According to GFN1-xTB (tight binding), ZnGa2O4 in Imma has a G_VRH of 38.14 GPa, a Young's modulus E in the Hill approximation of 101.7 GPa, a VRH Poisson's ratio of 0.333, a polycrystalline longitudinal sound velocity of 5.195 km/s, an aggregate shear-wave velocity V_S of 2.601 km/s and a Debye temperature from elastic constants of 387.0 K. Measurements on ZnGa2O4 (Fd-3m) find a Young's modulus of 227 GPa (polycrystal).
According to PBEsol, rock-salt InN in Fm-3m (+1% uniaxial strain along [111]) has a lowest zone-centre optic mode frequency (negative when imaginary) of 270.2 cm^-1.
At the HSE06 level, Al2BAs2Sb in Imm2 (cell parameters taken from Ga2BAs2Sb) shows a calculated minimum direct band gap of 2.075 eV.
According to SevenNet-0 (machine-learned potential), Ca3ZnO in Pm-3m (remark: without LO-TO splitting) has a highest-frequency Γ mode without LO–TO splitting of 213 cm^-1.
At the PBEsol level, CsRb2Na3As2 in R-3m shows a lowest zone-centre optic mode frequency (negative when imaginary) of -30.02 cm^-1.
According to HSE06, SrCuIn in C2/m (cell parameters taken from SrAgIn) has a density of states within about 0.2 eV of the Fermi energy of 0.366 states/eV per atom.
At the r2SCAN+D4 level, K3ClBr2 in P-3m1 (at 2 GPa) shows a low-frequency dielectric constant of 4.
According to HSE06, Li2PtH6 in Fm-3m ((001)-plane biaxial strain: +1.2%) has a calculated minimum direct band gap of 5.585 eV.
At the vdW-DF3-opt1 level, RuPt in R-3m shows a volume of 14 Å³/atom.
According to LDA, ordered Mg0.5Zn0.5O in P-6m2 ((10-10)-plane biaxial strain: +2%) has a calculated minimum direct band gap of 1.913 eV. Experimentally, Mg0.5Zn0.5O (alloy, P63mc) has a band gap of 4.5 eV (film).
According to r²SCAN, SrCdO2 in R-3m (remark: doubtful) has a mean phonon thermal conductivity κ_ph at a temperature of 300 K of 5.703 W/mK, a κ_ph(300 K) perpendicular to the c axis of 6.056 W/mK, a c-axis component of the lattice thermal conductivity tensor at 300 K of 4.996 W/mK and an isotopically pure lattice thermal conductivity κ_pure at 300 K, averaged over x, y and z of 5.755 W/mK.
According to PBEsol, CaAuSi in P4/nmm (cell parameters taken from CaRhSi) has a phonon-limited in-plane resistivity ρ_ab at 300 K of 35.90 uOhm cm, a phonon-limited resistivity along the c axis at 300 K of 80.44 uOhm cm, an electron-phonon interaction constant lambda of 0.420 and a 300 K electron mean free path of 4.476 nm.
According to MACE-MPA-0 (machine-learned potential), Ni2InSn in Cmcm has a lowest zone-centre optic mode frequency (negative when imaginary) of 46.13 cm^-1.
According to PBEsol, TaTi2MoP4 in Pmm2 has a lowest zone-centre optic mode frequency (negative when imaginary) of 80.18 cm^-1.
According to PBEsol, HfTiN2O in I4mm has an enthalpy of formation of -2.1 eV/atom.
At the MACE-MPA-0 (machine-learned potential) level, MgSn2Bi2 in Cmc2_1 shows an enthalpy of formation of 0.0 eV/atom.
At the PBEsol level, BaPtInSn2 in Imm2 ((001)-plane biaxial strain: +1.6%) shows a density of states within about 0.2 eV of the Fermi energy of 0.418 states/eV per atom, a strain energy of 3.776 meV/atom and a mean in-plane stress σ_∥ (positive = tensile) of 1.391 GPa.
According to PBEsol, TaGe2 in Fddd (remark: without LO-TO splitting) has a highest-frequency Γ mode without LO–TO splitting of 268 cm^-1.
According to HSE06, Hf3NbCN3 in Pmmm has a density of states within about 0.2 eV of the Fermi energy of 0.243 states/eV per atom, a G_VRH of 179.7 GPa, a Young's modulus E in the Hill approximation of 445.6 GPa, a VRH Poisson's ratio of 0.240, a polycrystalline longitudinal sound velocity of 6.537 km/s and an aggregate shear-wave velocity V_S of 3.825 km/s.
According to r²SCAN, tetragonal KN3 (under uniaxial strain of -1% in the [100] direction) has a unit-cell parameter c of 7.035 Å, a density of 2.072 g/cm^3, a mean nearest-neighbour distance of 1.615 Å, a shortest N nearest-neighbour distance of 1.176 Å, a distance from nitrogen to the furthest atom in its first coordination sphere of 1.176 Å and an average transverse strain of 0.295 %. Experimentally, unstrained KN3 (I4/mcm) has a density of 2.04 g/cm³ (293 K). Experimentally, unstrained KN3 (tetragonal, F5_2, I4/mcm) has a = 6.09, c = 7.06 Å.
According to PBEsol, Hf2Cr3Mn in R-3m has a density of states within about 0.2 eV of the Fermi energy of 0.691 states/eV per atom.
According to HSE06, ordered Cd0.375Hg0.625S0.75Se0.25 in P3m1 has a calculated energy gap of 0.4 eV.
At the evGW@r2SCAN level, RbK2ReO4 in I-4 shows a calculated energy gap of 5.6 eV.
At the vdW-DF2 level, CdSiN2 in I-42d shows a volume of 13 Å³/atom.